Calculated properties

Task: estimate the GGA-PBEsol result for C8 Ge1 Si1 Ti4 W2 [Cm, No. 8].
Answer: E<sub>form</sub> 0.10 eV/atom

Task: estimate the MS0 result for Co4Ni6CuRu [I4/mmm] (remark: doubtful: it includes the strain energy of another functional's geometry).
Answer: E<sub>form</sub> 0.01 eV/atom

Q: What does rMS-RPBEl give for a freestanding sheet of Te6 Ti1 Zr2 [C2/m, No. 12] (thickness 1 layer) (remark: doubtful: it includes the strain energy of another functional's geometry)?
A: The E<sub>form</sub> is -0.87 eV/atom.

Q: What does MACE-MPA-0 (machine-learned potential) give for Ni1 Si2 Zr1 [Cmcm, No. 63]?
A: The E<sub>form</sub> is -0.75 eV/atom.

Q: What does PET-MAD-S 1.6 (machine-learned potential) give for Ag4 Pt4 Sc1 Y3 [Cm, No. 8]?
A: The E<sub>form</sub> is -0.85 eV/atom.

Q: What does r²SCAN+rVV10 give for Ga3BNAs3 [Cm] (remark: doubtful: it includes the strain energy of another functional's geometry)?
A: The E<sub>form</sub> is -0.15 eV/atom.

Q: What does r²SCAN+rVV10 give for Ce1 O6 Ti2 [P-31m, No. 162]?
A: The E<sub>form</sub> is -3.47 eV/atom.
Experiment gives Ce1 O6 Ti2 (C2/m) a formation enthalpy of -2949 kJ/mol (298 K, oxide melt drop solution calorimetry).

Q: What does SevenNet-l3i5 (machine-learned potential) give for Ag1 Ga1 Mg2 Se4 [I-42m, No. 121]?
A: The E<sub>form</sub> is -0.84 eV/atom.

Task: estimate the vdW-DF-C09 result for La6C2N [C2/m] (remark: doubtful: it includes the strain energy of another functional's geometry).
Answer: E<sub>form</sub> -0.47 eV/atom

Q: What does HSE give for N8 Ti3 V1 Zr2 [Cm, No. 8]?
A: The E<sub>form</sub> is -1.52 eV/atom.

Q: What does BEEF-vdW give for Co5Cu2 [Immm] (remark: doubtful: it includes the strain energy of another functional's geometry)?
A: The E<sub>form</sub> is 0.12 eV/atom.

Q: What does DFT-LDA give for ScHfZn2 [Fm-3m] (remark: doubtful: it includes the strain energy of another functional's geometry)?
A: The E<sub>form</sub> is -0.20 eV/atom.

Task: estimate the r²SCAN result for Pd4 Se1 [Fdd2, No. 43].
Answer: E<sub>form</sub> -0.10 eV/atom

Q: What does MS-B86bl give for Hf8 S2 Se1 Te1 [Imm2, No. 44] (remark: doubtful: it includes the strain energy of another functional's geometry)?
A: The E<sub>form</sub> is -0.79 eV/atom.

Task: estimate the r²SCAN result for Pd1 Rb2 S1 Se1 [Imm2, No. 44].
Answer: E<sub>form</sub> -1.06 eV/atom

Task: estimate the MS-PBEl result for Si1 Te1 [P-3m1, No. 164] (remark: doubtful: it includes the strain energy of another functional's geometry).
Answer: E<sub>form</sub> 0.11 eV/atom